Calculated properties

Formula; Space group; System; Functional; Remark; Result; experimental value
rhombohedral NaAsF4; R-3m; -; DFT (r2SCAN); -; calculated E_g (direct) 4.290 eV; -
rhombohedral LiBiO3; R-3; keeping the LiNbO3 lattice; SevenNet-0+D3(BJ) (machine-learned potential); -; min. optical phonon freq. at Γ (imag. as negative) 93.24 cm^-1; -
rhombohedral ordered In0.2Ga0.8P; R3m; -; PBE0; -; calculated E_g (direct) 2.728 eV; -
alpha-LiBO2; -; -; DFT-PBEsol; doubtful; harmonic average of the effective mass of holes over crystal directions 2.140 m₀; -
trigonal BaMnP2O8; P-3m1; -; PBE+U; -; enthalpy of formation -2.70 eV/atom; -
CdZnS2; P3m1; -1% uniaxial strain along [0001]; DFT-PBEsol; -; average electron effective mass 0.14 m₀; -
tetragonal BaFe2HfO6; P4/mmm; -; DFT-PBEsol; doubtful; net magnetic moment μ 0.41 μB/atom; -
orthorhombic Si2CN4; Aea2; ε_biax = +1% in the (001) plane; GFN1-xTB (tight binding); -; average electron effective mass 1.53 m₀; -
trigonal TaWS2Se2; P3m1; ε_biax = +1.5% in the (0001) plane; DFT (LDA); -; volume 19.5 Å^3/atom; -
wurtzite AlN; P63mc; -; BLYP; -; "min. optical phonon freq. at Γ (imag. as negative) 244.9 cm^-1; relative permittivity ε_r (electronic contribution, averaged over directions) 4.380; long-wavelength index of refraction (isotropic average) 2.093; extraordinary minus ordinary refractive index 0.045"; electronic permittivity 4.6, refractive index 2.1
rhombohedral Be3HgS2Se2; R3m; -; DFT-PBE; -; calculated E_g (direct) 0.563 eV; -
orthorhombic CuSbTe2; Pnma; -; PET-OMAD-S+D3(BJ) (machine-learned potential); -; volume 26.6 Å^3/atom; -
wurtzite GaSb; -; Cmc21 symmetry before relaxation; DFT-PBEsol; -; enthalpy of formation -0.12 eV/atom; GaSb (F-43m): formation enthalpy -41.86 kJ/mol (298 K)
tetragonal CuAlGeSe4; I-4; ε_biax = +1% in the (100) plane; DFT-PBEsol; -; volume 22.9 Å^3/atom; -
hexagonal BN; -; ε_biax = +1% in the (0001) plane; rVV10; -; volume 9.4 Å^3/atom; unstrained BN (P63/mmc): volume 9.04 Å³/atom (diffraction)
trigonal Cd3HgZn2S6; P3m1; -; Stillinger-Weber (force field); -; volume 23.0 Å^3/atom; -
NbWSi2; Pmmm; at 3 GPa; r2SCAN+rVV10; -; volume 14.7 Å^3/atom; -
ScCdInO4; Imma; +3% uniaxial strain along [100], other dimensions held; DFT-PBE; -; "harmonic average of the effective mass of holes over crystal directions 2.054 m₀; E_strained − E_unstrained 7.611 meV per atom; uniaxial stress (+ tensile, − compressive) 5.965 GPa"; -
CsSnI2Br perovskite; P4/mmm; uniaxially strained by +2% along [100]; DFT-PBEsol; -; volume 44.6 Å^3/atom; -
monoclinic SiO2; C2; ε_biax = +1% in the (001) plane; DFT (LDA); -; "E_strained − E_unstrained 1.051 meV per atom; mean biaxial stress (tension positive) 1.018 GPa"; -
tetragonal TiNbSi2; P4/mmm; -; DFT-PBE; -; bulk modulus B_0 133 GPa; -
Ti2TaRu3Ge3; Amm2; -; PET-OMat-S (machine-learned potential); -; enthalpy of formation -0.53 eV/atom; -
tetragonal Mg5Cd2O7; I4/mmm; -; SevenNet-0 (machine-learned potential); -; bulk modulus B_0 154 GPa; -
rhombohedral ordered Ga0.5Al0.5As0.5Sb0.5; R3m; ε_biax = +2.4% in the (0001) plane; DFT (LDA); -; volume 26.1 Å^3/atom; -